formula; space group; system; experimental value; functional; magnetic moment per atom [μB/atom]
monoclinic NaFeO2 (sodium iron oxide); C2/m; -1% biaxial strain in the (001) plane; unstrained NaFeO2 (R-3m): saturation moment per atom 1.25 μB (in a saturating field, pulsed-field magnetization to 25 T); DFT-PBEsol; 0.00